Simulation summary

cubic Bi<sub>3</sub>Ga<sub>5</sub>O<sub>12</sub> (space group No. 230) / a learned potential, on slabs that it relaxed and DFT didn't / weighted surface energy ⟨γ⟩ from the Wulff construction (slabs optimised with an ML potential, not with DFT): 1.23 J m-2 / fractional contribution of the dominant facet family to the Wulff surface area, using MLFF-relaxed rather than DFT-relaxed slabs: 47 % / equilibrium morphology flatness from MLFF-optimised slabs without DFT re-optimisation: 1 / elongation of the equilibrium crystal shape from slabs relaxed with a machine-learned potential rather than DFT: 1 / sphericity Ψ of the Wulff construction from slabs optimized with a machine-learned interatomic potential and not with DFT: 0.96
monoclinic Sn<sub>5</sub>O<sub>6</sub> (space group No. 15), (311)-oriented surface / DFT (r2SCAN) / surface formation energy: 0.50 J m-2
Sc3As2S (space group Immm), (103) surface / DFT (r2SCAN) / work function φ: 3.44 eV
rhombohedral Au<sub>3</sub>GaAl<sub>8</sub> (space group No. 160) / DFT (r2SCAN) / density: 6.59 g/cm³ / signed distance to the hull of all other phases (positive above): 76 meV per atom / crystal binding energy relative to isolated atoms: 3.78 eV per atom / density of states at the Fermi level: 0.24 per eV per atom
hexagonal V<sub>3</sub>MoN<sub>5</sub> (space group No. 186) / DFT (r2SCAN) / mean atomic volume: 8.8 Å3/atom
trigonal Zn<sub>16</sub>GaZr<sub>18</sub>N<sub>36</sub> (space group No. 156) / DFT (r2SCAN) / net spin moment: 0.00 μB per atom
monoclinic RbCa<sub>3</sub>FeTa<sub>3</sub>O<sub>13</sub> (space group No. 4), (001)-oriented surface, on: anion / DFT (r2SCAN) / energy of adsorption E<sub>ad</sub> of H bound to an anion: -1.55 eV
monoclinic Cu<sub>2</sub>ZnSiTeS<sub>3</sub> (space group No. 8) / hybrid DFT (HSE06) / mean atomic volume: 20.2 Å3/atom
trigonal PbCu<sub>2</sub>GeS<sub>4</sub> (space group No. 152) / hybrid DFT (HSE06) / calculated minimum direct energy gap: 2.57 eV / calculated E<sub>gap</sub> with SO coupling: 1.32 eV / density: 5.26 g/cm³ / signed distance to the hull of all other phases (positive above): 9 meV per atom; vs measured: PbCu2GeS4 (P31): smallest direct gap = 1.78 eV (powder, diffuse reflectance); PbCu2GeS4 (phase not stated): band gap = 1.55 eV (trigonal)
monoclinic LiSc<sub>6</sub>HfTa<sub>2</sub>C<sub>6</sub>Cl<sub>6</sub> (space group No. 12) / DFT (r2SCAN) / net spin moment: 0.00 μB per atom
tetragonal BeSiN<sub>2</sub> (space group No. 92), point defect F<sub>i</sub> / the study of a defect (r2SCAN, against HSE06's band edges) / energy of formation of the defect with the Fermi energy at the gap centre, in the growth limit that favours it: 4.03 eV / interstitial incorporation energy of fluorine from its elemental phase, with the Fermi level at the centre of the band gap: -0.32 eV
Ir5Si3 (space group Pbam) / MS2 / density: 16.25 g/cm³ / density of states at the Fermi level: 0.32 per eV per atom
rhombohedral Sc<sub>3</sub>PbB<sub>5</sub> (space group No. 166) / DFT (r2SCAN) / density: 5.65 g/cm³ / signed distance to the hull of all other phases (positive above): 67 meV per atom / crystal binding energy relative to isolated atoms: 5.84 eV per atom / density of states at the Fermi level: 0.47 per eV per atom
triclinic Ni<sub>3</sub>Mo<sub>4</sub>O<sub>15</sub> (space group No. 2) / r2SCAN+U+rVV10 / modulus of rigidity: 40 GPa / E: 108 GPa
monoclinic Bi<sub>3</sub>Se<sub>3</sub>S (space group No. 11) / r2SCAN+rVV10 / ΔH<sub>f</sub>: -0.32 eV per atom
Rb2CaSiO4 (space group Pca21) / hybrid DFT (HSE06) / calculated electronic band gap: 5.21 eV
hexagonal LiZrTiTaC<sub>2</sub>S<sub>2</sub> (space group No. 186), (0001)-oriented surface / the study of adsorption in HSE06 (starting from r2SCAN's structures) / H adsorption energy (HSE06): 0.37 eV
monoclinic KVO<sub>2</sub>(SeO<sub>3</sub>) (space group No. 4) / DFT (r2SCAN) / mean atomic volume: 18.1 Å3/atom
chalcopyrite AgInTe<sub>2</sub> / hybrid DFT (HSE06) / calculated electronic band gap: 0.98 eV; vs measured: band gap = 1.0 eV
MnCo8 (space group I4/mmm), (301) surface / DFT (r2SCAN) / work function φ: 4.87 eV
orthorhombic ordered Ba<sub>1.5</sub>Sr<sub>0.5</sub>Ge (space group No. 26) / DFT (r2SCAN) / net spin moment: 0.00 μB per atom
orthorhombic Cu<sub>2</sub>PdPt<sub>2</sub>O<sub>5</sub> (space group No. 66) / DFT (r2SCAN) / calculated electronic band gap: 0.66 eV
triclinic Cu<sub>3</sub>O<sub>4</sub> (space group No. 2) / r2SCAN+U+rVV10 / calculated minimum direct energy gap: 0.91 eV
tetragonal LiAgGaAlS<sub>4</sub> (space group No. 82), point defect P<sub>S</sub> / the study of a defect (r2SCAN, along one configuration coordinate) / RT width of the acceptor PL band: 0.34 eV / defect Huang-Rhys factor S: 8.6
monoclinic MgZn<sub>2</sub>BeS<sub>4</sub> (space group No. 7) / r2SCAN, averaged at 300 K, over all directions / average effective mass of holes: 1.17 mₑ
orthorhombic InCl (space group No. 63) / r2SCAN+rVV10 / ΔH<sub>f</sub>: -1.00 eV per atom; vs measured: InCl (P213): formation enthalpy = -186.2 kJ/mol (298.15 K)
Mn2Al3Si (space group P4mm) / DFT (r2SCAN) / mean atomic volume: 12.9 Å3/atom
tetragonal TlAg<sub>2</sub>InS<sub>4</sub> (space group No. 82) / r2SCAN+rVV10 / net spin moment: 0.00 μB per atom
tetragonal LiBaAl<sub>3</sub>N<sub>4</sub> (space group No. 87) / DD-r2SCANH with spin-orbit coupling / difference between the lowest direct and fundamental band gaps (E<sub>dir</sub> − E<sub>g</sub>) in DD-r2SCANH: 0.22 eV
Ba3ScPt2Zn2O3 (space group P4/nmm), species: H2O O2 / DFT (r2SCAN) / energy released on H<sub>2</sub>O uptake: 3.88 eV per molecule / gravimetric H<sub>2</sub>O uptake in the first step: 1.0 % / energy released on O<sub>2</sub> uptake: 9.51 eV per molecule / gravimetric O<sub>2</sub> uptake in the first step: 1.1 %
orthorhombic LaFe<sub>2</sub>AsN (space group No. 63) / DFT (r2SCAN) / density: 7.29 g/cm³ / signed distance to the hull of all other phases (positive above): 3 meV per atom / crystal binding energy relative to isolated atoms: 4.98 eV per atom / density of states at the Fermi level: 0.31 per eV per atom
monoclinic K<sub>4</sub>Na<sub>14</sub>Ba<sub>9</sub>O<sub>18</sub> (space group No. 12) / r2SCAN+rVV10 / bulk modulus B: 49 GPa